Computed values

* ordered Sr2CuO2Br0.5Cl0.5I (Amm2): r2SCAN mean atomic volume 21.6 Å³/atom
* FeSbSe (P2_1/c): PET-OMat-S (machine-learned potential) mean atomic volume 18.1 Å³/atom
* Mg4Au5Al (P4/mmm): PBEsol mean atomic volume 17.0 Å³/atom
* monoclinic Cu2SiS3 (Cc): MACE-MPA-0 (machine-learned potential) mean atomic volume 17.8 Å³/atom
* BiSb5Se6Te3 (Cm): rVV10 mean atomic volume 30.4 Å³/atom
* TlSe-type KInS2 (I4/mcm): r2SCAN mean atomic volume 25.6 Å³/atom; vs expt.: KInS2 (C2/c): volume 27.91 Å³/atom (diffraction)
* In5CP4 (I4/m): PET-OMAD-S (machine-learned potential) mean atomic volume 19.0 Å³/atom
* Bi6Se2S4Te3 (Cm): PET-OMat-S+D3(BJ) (machine-learned potential) mean atomic volume 28.8 Å³/atom
* ordered In0.5Ga0.5S (Cm): HSE06+D3 mean atomic volume 23.6 Å³/atom
* BaAs2P (C2/m): SOGGA11 mean atomic volume 26.1 Å³/atom
* SiSe (Cmc2_1): vdW-DF-cx mean atomic volume 23.8 Å³/atom
* Pb3Sn3S2Se4 (P-3m1): r2SCAN mean atomic volume 27.4 Å³/atom
* 1T'-MoTe2: r2SCAN+D3(BJ) mean atomic volume 25.7 Å³/atom; vs expt.: MoTe2 (P63/mmc): volume 24.96 Å³/atom (diffraction)
* In4AlP3Sb2 (Imm2): PET-MAD-S 1.6 (machine-learned potential) mean atomic volume 28.0 Å³/atom
* ZrSe2 (Pca21): r2SCAN mean atomic volume 23.4 Å³/atom
* LiCaSn (P-6m2): r2SCAN mean atomic volume 25.0 Å³/atom